1. Pb3 S2 Se1 in Immm, ε_[100] = +1.5%, uniaxial: DFT-PBEsol lowest optical phonon at the zone centre (negative if imaginary) 31.88 cm⁻¹
2. rock-salt ScN, +2% (001) biaxial strain: DFT-PBEsol volume 11.5 Å³ per atom [experiment: unstrained ScN (Fm-3m): volume = 11.46 Å³/atom (diffraction)]
3. Bi1 Li2 Nb1 O6 in R-3, (11-20) plane strained biaxially by -3%, remaining dimensions unchanged: HSE06@PBE computed band gap 3.39 eV
4. In1 N2 Sc1 in P3m1: DFT-PBEsol mean electron effective mass 0.20 electron masses
5. PtCuIn in F-43m: DFT-PBEsol density 11.96 g/cm³, mean distance to the nearest neighbour 2.563 Å, lattice constant a 5.920 Å, mean distance from the In site to its 4 nearest neighbours 2.563 Å
6. Ge2 S1 Se5 Sn6 Te2 in Pm: PET-OMat-S (machine-learned potential) volume 28.7 Å³ per atom
7. MgZn4O5 in R3m: DFT-r2SCAN (remark: doubtful: it includes the strain energy of another functional's geometry) formation energy -1.90 eV per atom
8. Ba2 O9 Sr1 Ti3 in P4/mmm: DFT-PBE volume 12.9 Å³ per atom
9. Co1 Fe1 Ge1 V1 in F-43m, -2.25% strain along the [111] axis, no transverse cell relaxation: DFT-PBE computed band gap 0.00 eV
10. Na2HgO2 in I4/mmm: DFT-PBEsol computed band gap 1.62 eV
11. CuPt-ordered InGaSb2: RPBE formation energy -0.15 eV per atom
12. In4 S5 Se1 in C2: DFT (LDA) volume 21.9 Å³ per atom
13. Bi1 I1 Na1 Nd1 in P4/mmm: r2SCAN+rVV10 largest spin moment on one atom 3.026 μB
14. O3 Y2 in R-3c: GW (G0W0 from PBE) computed band gap 5.92 eV [experiment: O3 Y2 (Ia-3): band gap = 5.6 eV (approximate)]
15. Br1 I2 Na3 in P-3m1, +3% (0001) biaxial strain: DFT-PBE strain normal to the (0001) plane -2.559 %
16. Cd1 Mn1 Se1 Te1 in Cm: SevenNet-l3i5 (machine-learned potential) (remark: without LO-TO splitting) highest zone-center phonon frequency 190 cm⁻¹
17. Se8 Ta3 V1, freestanding sheet: DFT-PBEsol (remark: doubtful) largest spin moment on one atom 0.557 μB
18. B7 P8 Sb1 in P-6m2: PBE+D3(BJ) computed band gap 0.00 eV
19. TiTaRu2 in Fm-3m, at 3 GPa: revPBE (remark: without LO-TO splitting) highest zone-center phonon frequency 221 cm⁻¹
20. Mg2GeSiN4 in P21: DFT-PBEsol hole mass (harmonic mean over directions) 1.587 m_e
21. Cd3 Mg4 S4 Se3 in R3m: DFT-PBEsol lattice constant a 4.136 Å, lattice constant c 70.77 Å, density 3.800 g/cm³, mean distance to the nearest neighbour 2.494 Å, shortest distance from Se to its first shell of neighbours 2.546 Å, longest distance from Se to its first shell of neighbours 2.635 Å
22. Nb3 Sn2 Ta3 in Pmm2, ε_[100] = -2%, uniaxial: DFT-PBEsol longest distance from Nb to its first shell of neighbours 3.266 Å, mean transverse strain 0.565 %
23. Ga1 In1 N1 Sb1 in P3m1: DFT (LDA) (remark: doubtful) mean Fermi velocity 4.328 10⁵ m/s
24. Cu1 P2 in P21/c: DFT-HSE06 computed band gap 1.52 eV [experiment: band gap = 1.51 eV (optical absorption edge at room temperature)]